Pt2Mo-type VNi2 (Immm) was studied in PBEsol, where its intrinsic resistivity at 300 K equals 13.7 μΩ cm. cubic PdAlSb (F-43m) was studied in r2SCAN (remark: without LO-TO splitting), where its highest Γ-point phonon frequency equals 201 1/cm. Within BEEF-vdW, orthorhombic BiSbSe3 (Pmn2_1) is found to have a ΔE_f of -0.32 eV per atom. Experimentally, ZnTe (P63mc) has a band gap of 2.3 eV (nanostructure, micro-photoluminescence of single nanowires at room temperature). Within DD-r²SCANH, wurtzite ZnTe (P63mc) (+2.4% biaxial strain in the (10-10) plane, other dimensions held) is found to have a computed minimum direct energy gap of 2.226 eV. Within HSE06, Sc3InN4 (I4/mmm) (at 6 GPa) is found to have a computed band gap of 1.56 eV. Within PBEsol+DMFT, tetragonal ScIr2NiB (P4/mmm) is found to have a computed band gap of 0.00 eV. Within TASK, monoclinic Pb6Bi3IBr2 (C2/m) is found to have a computed minimum direct energy gap of 0.317 eV. Within LDA (VWN), monoclinic GeSeS (P2/m) is found to have a computed band gap of 0.00 eV. monoclinic In8SnPb (C2/m) (-0.8% biaxial strain parallel to (010)) was studied in PBEsol, where its cell volume per atom equals 26.0 Å3/atom. Within PET-MAD-S 1.6 (machine-learned potential), In4S3 (R-3m) is found to have a cell volume per atom of 24.0 Å3/atom. Within CAM-B3LYP, monoclinic BaAs2Bi (C2/m) is found to have a cell volume per atom of 32.5 Å3/atom. Within LDA, cubic Ba2GaSbO6 (Fm-3m) is found to have a computed band gap of 0.32 eV. Mg2AsCl (P4/mmm) was studied in HSE06, where its ΔE_f equals -1.02 eV per atom. Within TASK, trigonal SrCoO6Br (P312) (uniaxial [0001] strain of -1%) is found to have a computed band gap of 1.52 eV. Within r2SCAN, rhombohedral SrAu2Al (R-3m) (lattice fixed to that of SrPt2Al) (remark: doubtful) is found to have a ħω_p,c of 2.659 eV and a ρλ product along [001] of 47.43 10⁻¹⁶ Ω m². Within rev-vdW-DF2, monoclinic Pb5SnTe6 (C2/m) is found to have a cell volume per atom of 35.4 Å3/atom. AlZr4InC2 (P-6m2) was studied in PET-MAD-S 1.6 (machine-learned potential), where its shear modulus (VRH average) equals 82.12 GPa, its Young's modulus (Voigt–Reuss–Hill average) equals 197.3 GPa, its C11 equals 241.0 GPa, its C12 equals 54.86 GPa, its C13 equals 53.98 GPa and its C33 equals 190.3 GPa. rhombohedral Ca2CdSeO6 (R-3) was studied in CHGNet 0.3.0+D3(BJ) (machine-learned potential), where its shear modulus (VRH average) equals 36.24 GPa, its Young's modulus (Voigt–Reuss–Hill average) equals 100.9 GPa, its Poisson's ratio from the Hill-averaged bulk and shear moduli equals 0.392, its polycrystalline longitudinal sound velocity equals 6.389 km/s, its v_t (polycrystal) equals 2.694 km/s and its Debye temperature (elastic) equals 393.7 K. Within PBEsol, rhombohedral Mo2Si3C5 (R3m) (uniaxially strained by -1.5% along [0001], zero transverse strain) (remark: without LO-TO splitting) is found to have a highest Γ-point phonon frequency of 814 1/cm. trigonal ordered ZrS1.5Te0.5 (P3m1) (-1% biaxial strain parallel to (0001)) was studied in HISS, where its computed band gap equals 0.00 eV. VMoSi2C4 (P3m1) (on the lattice of WMoSi2C4) was studied in r2SCAN, where its density of electronic states g(E) within roughly 0.2 eV on either side of the Fermi level equals 0.387 states/eV per atom. In the lab, CdGeO3 (C2/c) shows a volume of 13.41 Å³/atom (diffraction). Within PBEsol+D3(BJ), cadmium metagermanate ilmenite is found to have a cell volume per atom of 11.3 Å3/atom. Within r²SCAN+rVV10, monoclinic Sn2PbGeSe2Te2 (Pm) (+1.6% biaxial strain parallel to (001)) is found to have a unit cell dimension a of 4.748 Å, a lattice constant b of 4.315 Å, a cell length c of 11.71 Å, a crystallographic density D_x of 6.441 g/cm3, an average nearest-neighbor distance of 2.762 Å and a shortest Te–neighbor distance in the first coordination shell of 2.719 Å. Within WC, tetragonal LaPtGe3 (I4mm) (uniaxial [001] strain of +1.5%) is found to have a computed band gap of 0.00 eV.